Simulation summary

At the PET-OMAD-S (machine-learned potential) level, AgIn3As2Se2 (P-4m2) shows an elastic modulus C44 of 26.35 GPa, a Poisson's ratio from the Hill-averaged bulk and shear moduli of 0.336, a longitudinal sound velocity vl (polycrystalline) of 3.709 km s⁻¹, a shear sound speed (polycrystalline) of 1.842 km s⁻¹ and a Debye temperature ΘD from the average sound velocity of 203.2 K. At the GGA-PBEsol level, NiO (P4_2/mmc) shows an elastic modulus C44 of 42.63 GPa, a Poisson's ratio from the Hill-averaged bulk and shear moduli of 0.377, a longitudinal sound velocity vl (polycrystalline) of 6.655 km s⁻¹, a shear sound speed (polycrystalline) of 2.958 km s⁻¹ and a Debye temperature ΘD from the average sound velocity of 467.6 K. Measurements on NiO (Fm-3m) find a longitudinal speed of sound of 6.58 km/s (298 K) and a transverse speed of sound of 3.68 km/s (293 K). Measurements on NiO (NaCl-type, Fm-3m) find a Debye temperature of 595 K (T -> 0 K). Measurements on NiO (trigonal, R-3m) find a Poisson's ratio of 0.278 (single crystal, 296 K, Hill average from single-crystal constants, ultrasonic pulse). According to MACE-MPA-0 (machine-learned potential), HfMoN2 (P-6m2) (remark: doubtful: it relaxed to a cell whose proportions differ from the given one's by over 8%) has an elastic modulus C44 of 87.97 GPa, a Poisson's ratio from the Hill-averaged bulk and shear moduli of 0.322, a longitudinal sound velocity vl (polycrystalline) of 5.272 km s⁻¹, a shear sound speed (polycrystalline) of 2.700 km s⁻¹ and a Debye temperature ΘD from the average sound velocity of 406.4 K. At the GGA-PBEsol level, CuPt-ordered In2PAs (R3m) (remark: doubtful) shows an elastic modulus C44 of 24.97 GPa, a Poisson's ratio from the Hill-averaged bulk and shear moduli of 0.294, an empirically predicted hardness HV of 4.265 GPa, a longitudinal sound velocity vl (polycrystalline) of 4.319 km s⁻¹, a shear sound speed (polycrystalline) of 2.331 km s⁻¹ and a Debye temperature ΘD from the average sound velocity of 258.9 K. At the PET-OMat-S (machine-learned potential) level, SrAg2Ga (R-3m) shows an elastic modulus C44 of 10.77 GPa, a Poisson's ratio from the Hill-averaged bulk and shear moduli of 0.324, a longitudinal sound velocity vl (polycrystalline) of 3.219 km s⁻¹, a shear sound speed (polycrystalline) of 1.643 km s⁻¹ and a Debye temperature ΘD from the average sound velocity of 186.9 K. According to PET-OMat-S (machine-learned potential), TiNb6N7 (R-3m) has an elastic modulus C44 of 151.8 GPa, a Poisson's ratio from the Hill-averaged bulk and shear moduli of 0.365, a longitudinal sound velocity vl (polycrystalline) of 7.052 km s⁻¹, a shear sound speed (polycrystalline) of 3.255 km s⁻¹ and a Debye temperature ΘD from the average sound velocity of 493.3 K. According to PET-MAD-S 1.6 (machine-learned potential), AlN has an elastic modulus C44 of 117.7 GPa. Experimentally, AlN (P63mc) has a C44 of 124.6 GPa (single crystal, 300 K). At the MACE-MPA-0+D3(BJ) (machine-learned potential) level, LaGaAl2O6 (R3) shows an elastic modulus C44 of 67.40 GPa, a Poisson's ratio from the Hill-averaged bulk and shear moduli of 0.302, a longitudinal sound velocity vl (polycrystalline) of 7.330 km s⁻¹, a shear sound speed (polycrystalline) of 3.902 km s⁻¹ and a Debye temperature ΘD from the average sound velocity of 593.0 K. According to optB88-vdW, In2AlPSb2 (I-4m2) has an elastic modulus C44 of 31.89 GPa, a Poisson's ratio from the Hill-averaged bulk and shear moduli of 0.275, an empirically predicted hardness HV of 3.704 GPa, a longitudinal sound velocity vl (polycrystalline) of 4.087 km s⁻¹, a shear sound speed (polycrystalline) of 2.278 km s⁻¹ and a Debye temperature ΘD from the average sound velocity of 240.2 K. At the GGA-PBE level, Ga2AlAs3 (P3m1) (fixed In2AlAs3 cell) (remark: doubtful) shows an elastic modulus C44 of 27.96 GPa, a Poisson's ratio from the Hill-averaged bulk and shear moduli of 0.116, a longitudinal sound velocity vl (polycrystalline) of 4.212 km s⁻¹, a shear sound speed (polycrystalline) of 2.777 km s⁻¹ and a Debye temperature ΘD from the average sound velocity of 300.0 K. According to PBE+D3(BJ), trigonal Te (remark: doubtful) has an elastic modulus C44 of 47.62 GPa and a Poisson's ratio from the Hill-averaged bulk and shear moduli of 0.230. Measurements on Te (P3121) find a C44 of 31 GPa and a Poisson's ratio of 0.33 (hexagonal). At the MACE-MPA-0 (machine-learned potential) level, Hf2Zr2SnSe10 (R-3m) (remark: doubtful: it relaxed to a cell whose proportions differ from the given one's by over 8%) shows an elastic modulus C44 of 15.53 GPa. According to PET-OMAD-S (machine-learned potential), Ga3PAsSb (P3m1) has an elastic modulus C44 of 30.66 GPa, a Poisson's ratio from the Hill-averaged bulk and shear moduli of 0.268, an empirically predicted hardness HV of 5.157 GPa, a longitudinal sound velocity vl (polycrystalline) of 4.590 km s⁻¹, a shear sound speed (polycrystalline) of 2.583 km s⁻¹ and a Debye temperature ΘD from the average sound velocity of 298.2 K. According to GGA-PBE, Pd (Fm-3m) has an elastic modulus C44 of 69.88 GPa. In the lab, it shows a C44 of 71.7 GPa (fcc, 298 K). According to SevenNet-l3i5+D3(BJ) (machine-learned potential), Al4TeSe2S (P3m1) has an elastic modulus C44 of 6.25 GPa and a Poisson's ratio from the Hill-averaged bulk and shear moduli of 0.315. At the DFT-LDA level, CaAgAs (P6_3/mmc) (fixed SrAgAs cell) shows an elastic modulus C44 of 17.44 GPa, a Poisson's ratio from the Hill-averaged bulk and shear moduli of 0.265, a longitudinal sound velocity vl (polycrystalline) of 3.804 km s⁻¹, a shear sound speed (polycrystalline) of 2.150 km s⁻¹ and a Debye temperature ΘD from the average sound velocity of 249.3 K. Experimentally, unstrained CaAgAs (P-62m) has a Debye temperature of 278 K (single crystal, calorimetric, low-temperature Cp/T fit with T^3 and T^5 terms). At the SevenNet-0+D3(BJ) (machine-learned potential) level, In4Sb3Bi (P-4m2) shows an elastic modulus C44 of 13.38 GPa, a Poisson's ratio from the Hill-averaged bulk and shear moduli of 0.376, a longitudinal sound velocity vl (polycrystalline) of 3.042 km s⁻¹, a shear sound speed (polycrystalline) of 1.354 km s⁻¹ and a Debye temperature ΘD from the average sound velocity of 137.9 K. At the rigid-ion Morse (force field) level, MgCo2O3 (P3m1) shows an elastic modulus C44 of 39.98 GPa. According to MACE-MPA-0 (machine-learned potential), Ba2PbZrO6 (P4/mmm) has an elastic modulus C44 of 60.08 GPa, a Poisson's ratio from the Hill-averaged bulk and shear moduli of 0.272, a longitudinal sound velocity vl (polycrystalline) of 5.536 km s⁻¹, a shear sound speed (polycrystalline) of 3.100 km s⁻¹ and a Debye temperature ΘD from the average sound velocity of 408.4 K. At the MACE-MPA-0 (machine-learned potential) level, Fe2Co2Ni (I4mm) shows an elastic modulus C44 of 130.7 GPa. At the MACE-MPA-0 (machine-learned potential) level, ScInN2 (P4/mmm) shows an elastic modulus C44 of 119.7 GPa. According to MACE-MPA-0 (machine-learned potential), Ba3ZnP2O (P4/mmm) has an elastic modulus C44 of 4.38 GPa. According to MACE-MPA-0 (machine-learned potential), Sr2TaSnO6 (P4/mmm) has an elastic modulus C44 of 55.36 GPa. At the SevenNet-0 (machine-learned potential) level, BiRuLa2O6 (R3) shows an elastic modulus C44 of 23.62 GPa, a Poisson's ratio from the Hill-averaged bulk and shear moduli of 0.400, a longitudinal sound velocity vl (polycrystalline) of 3.924 km s⁻¹, a shear sound speed (polycrystalline) of 1.601 km s⁻¹ and a Debye temperature ΘD from the average sound velocity of 217.2 K.